DFT results

Within r²SCAN, Nb6MnMg (No. 200) (-2.4% uniaxial strain along [111]) is found to have a mean atomic volume of 17.1 Å3/atom.
Within r2SCAN-L, YbPd2 (No. 227) is found to have a mean atomic volume of 18.4 Å3/atom.
In the lab, unstrained Mo6Co7 (R-3m) shows a volume of 12.90 Å³/atom (diffraction). Within r²SCAN, Mo6Co7 mu phase (+1.6% uniaxial strain along [0001]) is found to have a mean atomic volume of 12.9 Å3/atom.
Within PET-MAD-S 1.6 (machine-learned potential), Mg2SnSiAs4 (I-4) is found to have a mean atomic volume of 25.6 Å3/atom.
Within LDA, Ga3Te4 (No. 12) is found to have a mean atomic volume of 27.3 Å3/atom.
Co2Pt4AuCu (No. 99) (+1.5% biaxial strain in the (110) plane) was studied in EAM (force field), where its mean atomic volume equals 13.8 Å3/atom.
Within r²SCAN, YTaN2 (P3m1) (P3m1 order with 12% unlike pairs) is found to have a mean atomic volume of 12.3 Å3/atom.
Ta3W2Mo3 (No. 47) (+2% biaxial strain in the (001) plane) was studied in rev-vdW-DF2, where its mean atomic volume equals 16.8 Å3/atom.
Within rVV10, C4H11NO2Te (Pmn21) is found to have a mean atomic volume of 9.2 Å3/atom.
Within HSE06, CsKSnF6 (P312) is found to have a mean atomic volume of 23.3 Å3/atom.
Within r²SCAN, Al4W5 (P-3m1) is found to have a mean atomic volume of 15.3 Å3/atom.
AgCuPS4 (I-4) was studied in WC, where its mean atomic volume equals 20.7 Å3/atom.
Within MACE-MPA-0 (machine-learned potential), SrAl2ZrO6 (No. 123) is found to have a mean atomic volume of 10.3 Å3/atom.
Within HSE03, Sc2In3AlN6 (No. 156) is found to have a mean atomic volume of 11.4 Å3/atom.
Within PBEsol, Zr3PO (R-3) is found to have a mean atomic volume of 16.9 Å3/atom.
Xe (Fm-3m) (at 4 GPa) was studied in PBEsol+D3, where its mean atomic volume equals 40.0 Å3/atom.